Calculated properties

ordered AlAs₀.₅Sb₀.₅ in R3m, biaxial ε∥ = +2%, (112̄0) plane | TPSS | volume per atom 27.3 Å³/atom
InGaAlP₃ in P3m1 | PET-OMat-S (machine-learned potential) | volume per atom 22.6 Å³/atom
ZrTi₃Si₃Ge in Pm | PET-OMAD-S (machine-learned potential) | volume per atom 15.5 Å³/atom
rocksalt lanthanum nitride | GGA-PBEsol | volume per atom 18.1 Å³/atom [measured: volume = 18.30 Å³/atom (diffraction)]
Y₂GaAlN₄ in Imma, ordered Imma structure with 62% unlike-atom pairs | MACE-MPA-0+D3(BJ) (machine-learned potential) | volume per atom 11.9 Å³/atom
TaMoW₂ in Pmmm | EAM (force field) | volume per atom 16.3 Å³/atom
Co₂Pt₃Ni in C2/m, biaxial ε∥ = -1.5%, (001) plane | EAM (force field) | volume per atom 12.7 Å³/atom
ordered MgS₀.₅Te₀.₅ in R3m | DFT-LDA | volume per atom 26.6 Å³/atom
ZrTaNbN₃ in C2/m | PET-MAD-S 1.6 (machine-learned potential) | volume per atom 11.3 Å³/atom
MgGeO3 in Cm | GGA-PBEsol | volume per atom 10.8 Å³/atom [measured: MgGeO3 (C2/c): volume = 10.88 Å³/atom (293 K, diffraction)]
InYO₃ in P3m1 | GGA-PBEsol | volume per atom 12.8 Å³/atom [measured: InYO3 (P63cm): volume = 13.86 Å³/atom (diffraction)]
NiP in Cmcm | GGA-PBEsol | volume per atom 11.8 Å³/atom [measured: NiP (Pbca): volume = 12.72 Å³/atom (diffraction)]
In2AuAlSb4 in P-4m2 | MACE-MPA-0 (machine-learned potential) | volume per atom 32.9 Å³/atom
In₂CO in R3̄m | GGA-PBE | volume per atom 14.1 Å³/atom
Nb2CN in Imma | PET-OMat-S (machine-learned potential) | volume per atom 11.3 Å³/atom
TiSO5 in Pnma, +1.6% biaxial strain in the (001) plane | PET-OMAD-S (machine-learned potential) | volume per atom 14.0 Å³/atom [measured: unstrained TiSO5 (Pnma): volume = 12.95 Å³/atom (298 K, diffraction)]